Simulation summary

- In1 Ni2 O6 Sb1 (R3), ε$_{biax}$ = +1% in the (0001) plane: DFT (PBEsol) cell parameter a 5.256 Å, c-axis lattice parameter 13.82 Å, theoretical density 6.780 g/cm3, average nearest-neighbor distance 2.028 Å, shortest center-to-vertex distance in the In coordination polyhedron 2.120 Å, longest In–X distance (X = first-shell neighbor) 2.276 Å; vs experimental value: unstrained In1 Ni2 O6 Sb1 (trigonal corundum-related Ni3TeO6 type, R3): a = 5.217, c = 14.017 Å (295 K, hexagonal setting, X-ray powder diffraction)
- AgCrO2 (C2/m), +1.5% biaxial strain in the (010) plane: DFT (PBEsol) longest Cr–X distance (X = first-shell neighbor) 1.989 Å, strain along the (010) plane normal -1.051 %
- Re6 Sc1 Sn6 (P6/mmm), keeping the ScMn$_{6}$Sn$_{6}$ lattice: DFT (PBE) DOS within ~0.4 eV of E$_{F}$ 0.819 states/eV per atom
- Cd1 S2 Sn1 (Pmm2), keeping the PbSnS$_{2}$ lattice: PW91 DOS within ~0.2 eV of E$_{F}$ 0.135 states/eV per atom